{"compound": "Ag3VO4", "space_group": "I-42d", "method": "DFT (r2SCAN)", "volume [Å³ per atom]": 14.0, "observed": "Ag3VO4 (C2/c): volume 14.58 Å³/atom (100 K, diffraction)"}
{"compound": "TlMoBr2Cl4", "space_group": "C2", "method": "r²SCAN+U+rVV10", "volume [Å³ per atom]": 27.8}
{"compound": "TiNbN2", "space_group": "R-3m", "method": "DFT (r2SCAN)", "volume [Å³ per atom]": 10.1}
{"compound": "LaNb3O6", "space_group": "P-62m", "method": "DFT (r2SCAN)", "volume [Å³ per atom]": 13.6}
{"compound": "K4Nb2S11", "space_group": "C2", "method": "r²SCAN+rVV10", "volume [Å³ per atom]": 26.6, "observed": "K4Nb2S11 (Pca21): volume 25.87 Å³/atom (293 K, diffraction)"}
{"compound": "chalcopyrite MgSiP2", "space_group": "I-42d", "method": "r²SCAN+rVV10", "volume [Å³ per atom]": 20.7, "observed": "volume 20.65 Å³/atom (diffraction)"}
{"compound": "YIr2Ga2", "space_group": "P4/nmm", "method": "DFT-PBE", "volume [Å³ per atom]": 18.3}
{"compound": "Mn6Rh5Pt5Zn4", "space_group": "P4/m", "method": "DFT-PBE", "volume [Å³ per atom]": 14.2}
{"compound": "CoWO4·H2O", "space_group": "C2/c", "method": "r²SCAN+U", "volume [Å³ per atom]": 12.0}
{"compound": "marcasite-type FeSe2", "space_group": "Pnnm", "method": "DFT (r2SCAN)", "volume [Å³ per atom]": 16.4, "observed": "volume 16.61 Å³/atom (diffraction)"}
{"compound": "Zn3MnSe4", "space_group": "P-43m", "method": "r²SCAN+rVV10", "volume [Å³ per atom]": 23.1}
{"compound": "AlGeMoO6", "space_group": "Cmmm", "method": "r²SCAN+U", "volume [Å³ per atom]": 9.7}
{"compound": "NaNbO3", "space_group": "Pnma", "method": "DFT (r2SCAN)", "volume [Å³ per atom]": 11.7, "observed": "NaNbO3 (Pbcm): volume 11.89 Å³/atom (diffraction)"}
{"compound": "ThUS3", "space_group": "Pnma", "method": "DFT-PBE", "volume [Å³ per atom]": 22.5}
{"compound": "Rb2LiAlF6", "space_group": "Fm-3m", "method": "DFT-PBE", "volume [Å³ per atom]": 13.9}
{"compound": "CsVP2S7", "space_group": "C2", "method": "DFT (r2SCAN)", "volume [Å³ per atom]": 26.1, "observed": "volume 24.78 Å³/atom (293 K, diffraction)"}
{"compound": "Ti6Ga2B", "space_group": "P-62m", "method": "DFT (r2SCAN)", "volume [Å³ per atom]": 15.2}
{"compound": "Sr2ScRuO6", "space_group": "Fm-3m", "method": "DFT (r2SCAN)", "volume [Å³ per atom]": 12.7}
{"compound": "As", "space_group": "P-3m1", "method": "DFT (r2SCAN)", "volume [Å³ per atom]": 27.4, "observed": "As (R-3m): volume 21.53 Å³/atom (diffraction)"}
{"compound": "LiMnPdSi", "space_group": "F-43m", "method": "DFT (r2SCAN)", "volume [Å³ per atom]": 13.5}
{"compound": "Sr2CrCl6", "space_group": "P-1", "method": "r²SCAN+rVV10", "volume [Å³ per atom]": 24.9}
{"compound": "BiPdO2Br", "space_group": "P4mm", "system": "no spin", "method": "r²SCAN+rVV10", "volume [Å³ per atom]": 20.0}
{"compound": "Hf8Fe11Co4Zn", "space_group": "C2/m", "method": "DFT (r2SCAN)", "volume [Å³ per atom]": 14.4}
{"compound": "Ti2N2ICl", "space_group": "P2/c", "method": "r²SCAN+rVV10", "volume [Å³ per atom]": 19.6}
{"compound": "Sr4Ni11O25", "space_group": "P-1", "method": "r²SCAN+rVV10", "volume [Å³ per atom]": 11.3}
{"compound": "Ba2SbTe", "space_group": "I41/amd", "system": "spin-unpolarized", "method": "DFT (r2SCAN)", "volume [Å³ per atom]": 46.8}
{"compound": "UZrN2", "space_group": "R-3m", "method": "hybrid DFT (HSE06)", "volume [Å³ per atom]": 13.2}
{"compound": "CsSbF6", "space_group": "P63/mmc", "method": "hybrid DFT (HSE06)", "volume [Å³ per atom]": 29.6, "observed": "CsSbF6 (R-3): volume 18.62 Å³/atom (diffraction)"}
{"compound": "HfCrGe", "space_group": "P4/nmm", "system": "no spin", "method": "DFT (r2SCAN)", "volume [Å³ per atom]": 15.8}
{"compound": "Hf2ZrNi9", "space_group": "R-3m", "method": "DFT (r2SCAN)", "volume [Å³ per atom]": 12.7}
{"compound": "RaPtO3", "space_group": "C2/m", "method": "vdW-DF3-opt2", "volume [Å³ per atom]": 16.1}
{"compound": "Li3SbSe3", "space_group": "P63", "method": "DFT-PBE", "volume [Å³ per atom]": 28.1}